Cu2CdSnS4 (C2)
functional: rev-vdW-DF2
average volume per atom: 18.0 Å^3/atom

monoclinic Pd2PtSn4 (#12)
functional: DFT-PBEsol
average volume per atom: 20.8 Å^3/atom

trigonal MgCeRu2P2 (#164)
functional: N12
average volume per atom: 15.9 Å^3/atom

trigonal ordered In0.375Ga0.625Se0.625S0.375 (#156), ε_biax = +0.75% in the (0001) plane
functional: PET-OMat-S+D3(BJ) (machine-learned potential)
average volume per atom: 25.4 Å^3/atom

tetragonal Ag4Cu3Al (#139), ε_[001] = +3.6%, uniaxial
functional: SevenNet-0 (machine-learned potential)
average volume per atom: 15.4 Å^3/atom

Cu3P2O8 (P-1)
functional: DFT (r2SCAN)
remark: not the ground state
average volume per atom: 10.9 Å^3/atom
expt.: volume = 10.82 Å³/atom (diffraction)

hexagonal CePt2Zn3 (#191), ε_biax = -3% in the (0001) plane
functional: DFT-PBEsol
average volume per atom: 16.6 Å^3/atom

orthorhombic BeLi2GeSe4 (#40)
functional: DFT-PBEsol
average volume per atom: 21.8 Å^3/atom

Ni2AuSn (F-43m)
functional: DFT (r2SCAN)
average volume per atom: 14.8 Å^3/atom

Nb3Mo3SiGe (R3)
functional: DFT-PBEsol
average volume per atom: 15.4 Å^3/atom

tetragonal Nb3Mo2Cu (#123)
functional: DFT (r2SCAN)
average volume per atom: 16.1 Å^3/atom

orthorhombic ScZr2Au3Al3 (#38), ε_biax = +2% in the (001) plane
functional: MACE-MPA-0 (machine-learned potential)
average volume per atom: 19.1 Å^3/atom

tetragonal Hf2Pt2Co2ZnGa (#115), at a pressure of 6 GPa
functional: DFT (r2SCAN)
remark: doubtful: it relaxed to a cell whose proportions differ from the given one's by over 8%
average volume per atom: 14.7 Å^3/atom

orthorhombic TaVIr10 (#44), ε_biax = +2.4% in the (001) plane
functional: PET-OMat-S (machine-learned potential)
average volume per atom: 15.1 Å^3/atom

hexagonal Ni3Co (#194), ε_biax = +2.4% in the (0001) plane
functional: DFT (r2SCAN)
average volume per atom: 10.9 Å^3/atom

RhCu3Ag2 (Amm2)
functional: DFT-PBEsol
average volume per atom: 13.6 Å^3/atom